Simulation summary

crystal  space group  case  observed  method  cell volume per atom [Å^3/atom]
Ba₃Al₃SiGe₂H₃  R3  -  -  PBEsol  20.5
CaTl₃  Pm3̄m  -  volume = 27.54 Å³/atom (diffraction)  PET-OMAD-S (machine-learned potential)  27.0
diamond (carbon)  -  under an applied pressure of 15 GPa  C (Fd-3m) at ambient pressure: volume = 5.67 Å³/atom (283 K, diffraction)  PBEsol  5.4
Mg₄H₅F₃  Imm2  -  -  PBE+D3(BJ)  10.5
wurtzite zinc(II) oxide  -  +1.5% isotropic strain within the (0001) plane  unstrained ZnO (P63mc): volume = 11.90 Å³/atom (293 K, diffraction)  PET-OMat-S+D3(BJ) (machine-learned potential)  12.3
ordered Zr₀.₂₅Hf₀.₇₅C  Pmmm  -  -  PET-MAD-S 1.6 (machine-learned potential)  12.7
YAu₂  I4/mmm  -  -  LDA  19.7
ordered CdTe₀.₅S₀.₅  Cm  -  -  PET-OMAD-S (machine-learned potential)  29.2
Ti₂InC  P6₃/mmc  under an applied pressure of 7.5 GPa  -  PBEsol  14.0
Mo₂NbCN₂  P3m1  -  -  PBE  10.7
K2Sb2Al2O7  P-3m1  -  volume = 17.00 Å³/atom (293 K, diffraction)  PBEsol  17.2
bct elemental tin  I4/mmm  -  volume = 29.51 Å³/atom (diffraction)  PBEsol  26.3
B2 TiOs  Pm3̄m  -  volume = 14.47 Å³/atom (diffraction)  revTPSS  14.4
half-Heusler LiAlGe  -  -  volume = 17.81 Å³/atom (293 K, diffraction)  PET-OMAD-S (machine-learned potential)  17.6
YP (yttrium monophosphide)  Fm3̄m  -  volume = 22.69 Å³/atom (diffraction)  AM05  22.1
ordered AlP₀.₅Sb₀.₅  P4̄m2  -  -  PBEsol  24.6
W₃Ni  Pm3̄m  -  -  PBE  14.9
Ca2Pd2Mg  Immm  -  -  PET-OMAD-S (machine-learned potential)  22.0
LaOCl (lanthanum oxide chloride)  P4/nmm  under an applied pressure of 1.5 GPa  LaOCl (P4/nmm) at ambient pressure: volume = 19.47 Å³/atom (293 K, diffraction)  PBEsol  18.6
Rb₂BrF  P4/mmm  -  -  PET-OMAD-S (machine-learned potential)  33.3
AgPd3  Pm-3m  -  -  PBEsol  15.0
diamond cubic elemental silicon  Fd3̄m  -  volume = 20.02 Å³/atom (298 K, diffraction)  r2SCAN  20.2
C15 ZrV₂  -  -  volume = 17.15 Å³/atom (diffraction)  PBE  16.6
Cs₃Bi (caesium bismuthide)  Fm3̄m  -  -  PBEsol  48.5